Calculated properties

## KLiFeO(PO4) in P21
r2SCAN results
ΔEf: -2.2 eV/atom

## trigonal BiTeBr in P3m1
r2SCAN+rVV10 results
ΔEf: -0.5 eV/atom
lab value: formation enthalpy = -127.2 kJ/mol (298 K, from decomposition vapour pressure data)

## rhombohedral CuTaS₂ in R3m
r2SCAN results
ΔEf: -0.8 eV/atom

## orthorhombic KNiF₄ in Pbam
r2SCAN+rVV10 results
ΔEf: -2.4 eV/atom

## CaIr2As2 in I4/mmm
r2SCAN results
ΔEf: -0.6 eV/atom

## TmIn3 in Pm-3m
r2SCAN results
ΔEf: -0.5 eV/atom

## orthorhombic MnUF₇ in Imma
r2SCAN+U results
ΔEf: -3.5 eV/atom

## orthorhombic Sr₂LaTa₃O₁₁ in Immm
HSE06 results
ΔEf: -3.2 eV/atom

## tetragonal Li₄SnS₄ in P4₂/nmc
r2SCAN results
ΔEf: -1.2 eV/atom

## tetragonal CsLaTa₂O₇ in P4/mmm
r2SCAN+rVV10 results
ΔEf: -3.3 eV/atom

## hexagonal ThRh₆SnAs₃ in P6̄m2
r2SCAN results
ΔEf: -0.7 eV/atom

## monoclinic CuB₆S₂ in C2/m
PBE results
ΔEf: -0.1 eV/atom